Simulation summary

(11-20) trigonal CdSSeZn surface (space group P3m1, No. 156), film 8.2 angstroms in thickness; PBEsol+D3(BJ) (remark: doubtful: it includes the strain energy of another functional's geometry); surface energy: 0.57 J/m²
(110) monoclinic GeSiTi2 surface (space group P2/m, No. 10), film 4.5 angstroms in thickness; PBE; density of states within about 0.2 eV of the Fermi level: 0.738 states/eV per atom
Mo4SSe4Te3, sheet; r²SCAN; mean distance to the nearest neighbour: 2.539 Å; height between the outermost atoms: 3.752 Å; lattice constant a: 6.771 Å; lattice constant b: 11.71 Å; mean distance from S to its 3 nearest neighbours: 2.413 Å; mean distance from Te to its 3 nearest neighbours: 2.716 Å
(11-20) trigonal GeSeSn2Te2 surface (space group P3m1, No. 156), film 8.7 angstroms in thickness; HSE06@PBE; theoretical smallest direct gap: 1.142 eV
(001) face-centered cubic Ti surface, film 10.1 angstroms in thickness; r²SCAN; density of states within about 0.2 eV of the Fermi level: 1.865 states/eV per atom
rhombohedral HfMgO6PbTi (space group R3m, No. 160); PBEsol; electron effective mass: 1.10 electron masses
orthorhombic H2LiN (space group Fddd, No. 70); revPBE+D3(BJ); theoretical band gap: 3.83 eV
(10-10) hexagonal LiTaZr surface (space group P63/mmc, No. 194), film 16.5 angstroms in thickness; PBE; surface energy: 1.26 J/m²
stannite Cu2MnS4Sn (space group I-42m, No. 121), Cd(Cu), 1-in-8 replacement; SevenNet-l3i5 (machine-learned potential); substitution energy: -0.29 eV
(001) monoclinic O2Zr surface, film 7.8 angstroms in thickness; RPBE; electron affinity: 2.80 eV; vs experiment: O2Zr (phase not stated): electron affinity 2.07 eV
triclinic B2K3Na3S6 (space group P-1, No. 2), Sb(S) (site 2 of 3), 1-in-12 replacement; PBE; net spin moment of the cell: 1 μB; largest spin moment on one atom: 0.272 μB
tetragonal IrO2 (space group P42/mnm, No. 136); PBEsol; density of states within about 0.2 eV of the Fermi level: 0.473 states/eV per atom
orthorhombic AlGa3Sb4 (space group Pmm2, No. 25), V(Ga)^0 (site 2 of 2), 32-atom supercell, referenced to the pure elements; LDA (remark: doubtful); formation energy: 2.23 eV
GeSeSn2Te5, sheet; PET-MAD-S 1.6 (machine-learned potential); formation energy: -0.04 eV per atom
(10-10) trigonal GaN3Sc2 surface (space group P-3m1, No. 164), film 10.9 angstroms in thickness; HSEsol; ionization energy: 4.99 eV
monoclinic MoTe2 (space group P21/m, No. 11), He(i)^0, 24-atom supercell; r2SCAN+D3(BJ); density of states within about 0.4 eV of the Fermi level: 0.298 states/eV per atom
rhombohedral AlSSeTl (space group R3m, No. 160), Al(Se)^0, 28-atom supercell; PBE; theoretical gap between filled and empty levels: 0.000 eV
monoclinic Ca2Mn2O8Ti (space group C2/m, No. 12); PET-OMat-S+D3(BJ) (machine-learned potential); transverse speed of sound in a polycrystal: 3.846 km/s; elastic Debye temperature: 559.4 K
InGa3Al2N6 (space group Pm); LAK; theoretical widest gap near the Fermi level: 2.251 eV; theoretical gap between filled and empty levels: 2.251 eV
Cd2HgZn2S5 (space group R3m), (11-20) surface, 4.0 Å film; r2SCAN+rVV10; theoretical band gap: 2.43 eV
trigonal S6SnTi2 (space group P-3m1, No. 164), Bi(S) (site 1 of 3), 4.17% Bi-doped; PBE0 (remark: doubtful); net spin moment of the cell: 0.000 μB; largest spin moment on one atom: 0.018 μB
rhombohedral GaInO6Sc2 (space group R3, No. 146); PBEsol; volume: 11.4 Å³ per atom
cubic RuTe2 (space group Pa-3, No. 205), Sb(Ru), 1-in-8 replacement; r²SCAN; theoretical gap between filled and empty levels: 0.000 eV
(11-20) rhombohedral GeSeSnTe surface (space group R3m, No. 160), film 4.2 angstroms in thickness; HSE06; theoretical band gap: 1.58 eV
(11-20) rhombohedral Be3S2Te2Zn surface (space group R3m, No. 160), film 9.6 angstroms in thickness; HSE06; ionization energy: 5.88 eV
trigonal MoSe2Te2W (space group P3m1, No. 156); rev-vdW-DF2; lattice constant a: 3.418 Å; lattice constant c: 13.60 Å
TiSn3S8 (space group R-3m), Bi substituting for Sn, 1 in 6; r²SCAN; theoretical gap between filled and empty levels: 0.000 eV
In2Ga4P3As3 (space group Cm); GFN1-xTB (tight binding); bulk modulus: 67 GPa
cubic C5Si3 (space group P-43m, No. 215); PBEsol; density: 3.280 g/cm³; mean distance to the nearest neighbour: 1.734 Å; lattice constant a: 4.181 Å; mean distance from Si to its 4 nearest neighbours: 1.869 Å; mean distance from C to its 4 nearest neighbours: 1.782 Å
hexagonal BiClTe (space group P63mc, No. 186), Sb(Te), doped with 25% antimony, biaxially strained by +4.5% in the ordered crystal's own (0001) plane; r²SCAN; theoretical widest gap near the Fermi level: 0.533 eV; theoretical gap between filled and empty levels: 0.000 eV; vs experiment: BiClTe (P63mc): band gap 0.77 eV (an absorption edge that doping may raise slightly, at 5 K, by infrared transmission, on thin flakes)
(001) tetragonal AuBi2CuFe2 surface (space group P-4m2, No. 115), film 22.7 angstroms in thickness; PBEsol; work function: 3.81 eV
(001) monoclinic Al2CoNi surface (space group P21, No. 4), film 13.7 angstroms in thickness; PBEsol; mean distance to the nearest neighbour: 2.369 Å; distance between the film's outermost nuclei: 12.91 Å; shortest distance between two atoms: 2.316 Å